MgNi (P4/mmm): calculated and measured properties

Lattice constant c
- calculated, r2SCAN meta-GGA: 3.161 Å
- calculated, DFT (PBEsol): 2.93 Å
- lab: 3.166 Å

Lattice constant a
- calculated, DFT (PBEsol): 3.051 Å
- calculated, r2SCAN meta-GGA: 2.932 Å
- lab: 2.997 Å